First-principles data

Within WC, CsRbNa4AsP (C2) (remark: doubtful: it includes the strain energy of another functional's geometry) is found to have a formation energy of -0.33 eV per atom.
FePt3 (P63/mmc) was studied in MACE-MPA-0 (machine-learned potential), where its formation energy equals -0.17 eV per atom. Experiment gives FePt3 (Pm-3m) a formation enthalpy of -82.78 kJ/mol (high-temperature direct synthesis calorimetry).
Co4PtNi4 (I4/mmm) was studied in PET-OMat-S (machine-learned potential), where its formation energy equals -0.05 eV per atom.
Within r2SCAN meta-GGA, ZrZn3 (P63/mmc) is found to have a formation energy of -0.32 eV per atom.
Within WC, Ag2InGaGeO6 (C2) is found to have a formation energy of -1.25 eV per atom.
Within r2SCAN meta-GGA, SrCaMg4O6 (C2) is found to have a formation energy of -2.89 eV per atom.
W2Si (P-31m) was studied in PET-OMat-S (machine-learned potential), where its formation energy equals 0.55 eV per atom.
TiMo3W2PtAl (Pm) was studied in MACE-MPA-0 (machine-learned potential), where its formation energy equals -0.22 eV per atom.
Sc2MnFeCGe2 (Cm) was studied in BLYP (remark: doubtful: it includes the strain energy of another functional's geometry), where its formation energy equals -0.48 eV per atom.
Within r2SCAN meta-GGA, Be2Cd3SSe4 (Imm2) is found to have a formation energy of -0.78 eV per atom.
LuPtSn (P-62m) was studied in r2SCAN+SOC (remark: doubtful: it includes the strain energy of another functional's geometry), where its formation energy equals -1.13 eV per atom.
Hf10MoWCu4 (Cmmm) was studied in DFT-LDA (remark: doubtful: it includes the strain energy of another functional's geometry), where its formation energy equals -0.01 eV per atom.